First-principles data

1. Sr₂HfRuO₆ [P4/mcc, tetragonal], biaxially strained by +1.2% in the (001) plane: MACE-MPA-0 (machine-learned potential) volume 13.5 Å³ per atom
2. rock-salt BaTe [Fm3̄m, cubic]: r2SCAN volume 44.5 Å³ per atom [experiment: volume = 42.62 Å³/atom (diffraction)]
3. 1T-HfSe2 [P-3m1], +0.75% biaxial strain in the (0001) plane: SevenNet-0+D3(BJ) (machine-learned potential) volume 24.3 Å³ per atom
4. BaMn2HfO6 [R3]: PET-OMat-S (machine-learned potential) volume 13.0 Å³ per atom
5. InSb-I: PBEsol volume 34.7 Å³ per atom [experiment: volume = 34.12 Å³/atom (diffraction)]
6. MgZnO₂ [Pmn2₁, orthorhombic]: PBE volume 12.3 Å³ per atom
7. B2 CaCd [Pm-3m]: r2SCAN volume 27.8 Å³ per atom
8. WHfS₂Te₂ [P6̄m2, hexagonal], biaxially strained by +0.5% in the (0001) plane: rev-vdW-DF2 volume 23.6 Å³ per atom
9. LiAlO₂ [R3̄m, rhombohedral]: PBEsol+U+D3 volume 9.7 Å³ per atom [experiment: LiAlO2 (P41212): volume = 10.52 Å³/atom (diffraction)]
10. Nb₆WC₂P₅ [P3m1, trigonal]: PET-OMAD-S (machine-learned potential) volume 14.1 Å³ per atom
11. CuGaS₂ [R3̄m, rhombohedral], biaxially strained by +3% in the (0001) plane: PBEsol volume 15.7 Å³ per atom [experiment: unstrained CuGaS2 (I-42d): volume = 18.75 Å³/atom (diffraction)]
12. Ge₂Si₃ [C2/m, monoclinic], biaxially strained by +2% in the (001) plane: PBEsol volume 21.7 Å³ per atom
13. GaTe [R3m]: r2SCAN+D4 volume 30.6 Å³ per atom [experiment: GaTe (C2/m): volume = 29.94 Å³/atom (diffraction)]
14. CuO [P4₂/mmc, tetragonal], +2% [110] uniaxial strain: PET-MAD-S 1.6 (machine-learned potential) volume 10.7 Å³ per atom [experiment: unstrained CuO (C2/c): volume = 10.13 Å³/atom (diffraction)]
15. GaAl₃O₆ [R3, rhombohedral]: PET-OMAD-S (machine-learned potential) volume 8.8 Å³ per atom
16. Ta₂Nb₄AsP₅ [Cm, monoclinic]: r2SCAN volume 16.1 Å³ per atom
17. Li₂SnF₆ [P3̄1m, trigonal]: SevenNet-0 (machine-learned potential) volume 11.4 Å³ per atom
18. Sb₂AsPO₈ [C2, monoclinic]: PBE volume 16.4 Å³ per atom
19. L12 PtAu₃ [Pm3̄m, cubic], -0.5% [111] uniaxial strain: PBEsol volume 16.7 Å³ per atom
20. SnSi₃C₄ [P4̄3m, cubic], biaxially strained by +1% in the (111) plane: PBEsol volume 11.8 Å³ per atom
21. ZrTa₃WC₅ [Cm, monoclinic], biaxially strained by +0.75% in the (010) plane: PBEsol volume 11.2 Å³ per atom
22. TaW2N3 [R32]: PBEsol volume 10.2 Å³ per atom
23. SiSn [Pmma, orthorhombic], -3% [010] uniaxial strain: WC volume 26.7 Å³ per atom
24. alpha-HFeO₂, spins antiparallel between neighbouring (010) planes: WC volume 8.3 Å³ per atom [experiment: HFeO2 (Pnma): volume = 8.63 Å³/atom (273 K, diffraction)]
25. Ni₃Cu₃Sn₂ [R3̄m, rhombohedral], P = 5 GPa: PBE volume 13.3 Å³ per atom
26. AlBP₂ [P3m1, trigonal]: PBE volume 16.1 Å³ per atom
27. Sb₂Te₃ [R3̄m, rhombohedral], P = 2 GPa: PBE+D3(BJ) volume 30.2 Å³ per atom [experiment: Sb2Te3 (R-3m) at ambient pressure: volume = 31.97 Å³/atom (302 K, diffraction)]
28. PdInSn₂ [P3̄m1, trigonal], biaxially strained by +2.4% in the (101̄0) plane: PBEsol volume 24.0 Å³ per atom
29. CoNi [P4/mmm, tetragonal], biaxially strained by +1.5% in the (001) plane: EAM (force field) volume 11.5 Å³ per atom
30. Ag6AlSb [Pmm2]: PET-OMAD-S (machine-learned potential) volume 17.4 Å³ per atom
31. dhcp Al: PBEsol volume 16.3 Å³ per atom [experiment: Al (Fm-3m): volume = 16.41 Å³/atom (diffraction)]
32. In₄Ga₄P₃As₅ [P3m1, trigonal]: MACE-MPA-0 (machine-learned potential) volume 25.7 Å³ per atom